Task: estimate the MACE-MPA-0 (machine-learned potential) result for tetragonal VTiO4 in P-421m, no. 113.
Answer: average volume per atom 11 A^3/atom

Task: estimate the HSE result for Mg2CuGaSe4 in Aem2.
Answer: average volume per atom 24 A^3/atom

Q: What does HSE give for RuCo2NiAl2 in P3m1 (at 7.5 GPa)?
A: The electronic density of states near the Fermi level (within about 0.2 eV) is 0.264 states/eV per atom, the spin polarization ratio near the Fermi energy is -22.06 % and the max. atomic spin moment ms is 1.586 Bohr magnetons.

Task: estimate the r²SCAN result for monoclinic CrNb6 in C2/m, no. 12 (biaxially strained by +3% in the (010) plane, cell otherwise fixed).
Answer: electronic density of states near the Fermi level (within about 0.2 eV) 1.288 states/eV per atom, strain energy Es 33.57 meV atom⁻¹ and average in-plane stress (tensile positive) 10.28 GPa

Task: estimate the SevenNet-0 (machine-learned potential) result for tetragonal Ga7Pd2Sc in I4/mmm, no. 139.
Answer: formation energy per atom -0.5 eV/atom

Q: What does r²SCAN give for rhombohedral PbSrH6 in R-3, no. 148?
A: The electronic density of states near the Fermi level (within about 0.2 eV) is 0.059 states/eV per atom, the GH is 19.73 GPa, the Hill-averaged Young's modulus is 48.84 GPa, the C11 is 60.78 GPa, the C12 is 10.79 GPa and the C13 is 8.32 GPa.

Task: estimate the r²SCAN result for tetragonal ordered AlP0.4As0.6 in I-4m2, no. 119.
Answer: calculated minimum direct band gap 1.884 eV

Task: estimate the GGA-PBEsol result for trigonal Pb4Hg2SeTe5 in P3m1, no. 156.
Answer: density 6.718 g/cm³, average nearest-neighbor distance 2.933 Å, unit cell dimension a 4.572 Å, unit cell dimension c 26.58 Å and mean Pb-site bond distance (CN = 4) 3.087 Å

Task: estimate the TM result for Sb4TeSe3Cl4 in P3m1.
Answer: calculated minimum direct band gap 1.147 eV

In experiments on La3Se4 (I-43d), the volume is 26.56 Å³/atom (diffraction).
Task: estimate the rVV10 result for La3Se4 in R-3m.
Answer: average volume per atom 32 A^3/atom

Q: What does HSE give for Mg2Cu4SiGeS6Se2 in Cm (at 5 GPa)?
A: The calculated minimum direct band gap is 2.303 eV and the hole effective mass mh* harmonically averaged over directions is 0.566 m_e.

Q: What does r2SCAN+D3(BJ)-ATM+SOC give for C6Br6 in P21/c (+1.5% biaxial strain in the (100) plane)?
A: The calculated electronic band gap is 2.7 eV.

Task: estimate the rev-vdW-DF2 result for rhombohedral GeSi2C2 in R3m, no. 160.
Answer: formation energy per atom 0.1 eV/atom

Q: What does WC give for monoclinic PdV5 in C2/m, no. 12 (remark: doubtful: it includes the strain energy of another functional's geometry)?
A: The formation energy per atom is -0.1 eV/atom.

Q: What does M06-SX give for TlVF8 in Amm2 (+2% uniaxial strain along [001], other dimensions held)?
A: The calculated electronic band gap is 3.8 eV.

Task: estimate the GGA-PBEsol result for tetragonal FeMo2B2 in P4/mbm, no. 127 (remark: doubtful).
Answer: MAE per atom (> 0 for easy axis) 0.014 meV atom⁻¹ and magnetocrystalline anisotropy energy per unit volume (positive values favor an easy axis) 0.218 MJ/m³